Simulation summary

compound  space group  case  theory  remark  result  measured
Sr2OBrI  C2/m  -  DFT-PBEsol  doubtful  harmonic mean of the directional hole effective masses 3.238 m_e  -
Co2NiGe2  R3m  [11-20] axis strained uniaxially by +0.8%  DFT-PBEsol  without LO-TO splitting  highest phonon wavenumber at q = 0 (without LO–TO splitting) 278 1/cm  -
KAlSeTe  I2_12_12_1  [010] axis strained uniaxially by +3.6%  DFT-PBEsol  without LO-TO splitting  highest phonon wavenumber at q = 0 (without LO–TO splitting) 374 1/cm  -
Y2NiZn  Fm-3m  -  DFT-PBEsol  -  elastic stiffness constant C44 36.00 GPa; intraband plasma frequency ωp (isotropic average) 4.071 eV; orientation-averaged ρλ product 14.91 10⁻¹⁶ Ω m²; Hill-averaged Poisson ratio 0.304; longitudinal wave velocity of the polycrystalline aggregate 4.533 km/s; aggregate shear-wave velocity VS 2.406 km/s  -
HfPd2Al  P4/mmm  -  DFT-PBEsol  -  atomic volume 15.6 Å³/atom  -
SrY2O4  Fd-3m  -  SevenNet-l3i5 (machine-learned potential)  -  atomic volume 17.1 Å³/atom  SrY2O4 (Pnma): volume = 14.58 Å³/atom (diffraction)
zinc-blende GaSb  F-43m  +6.75% shear strain between [110] and [001]  revTPSS  -  strain energy 15.54 meV atom⁻¹; tangential stress 2.523 GPa  -
Ba2Li2CoO2Se2  I4/mmm  -  mBEEF  -  total magnetic moment per atom 0.25 μ_B/atom  -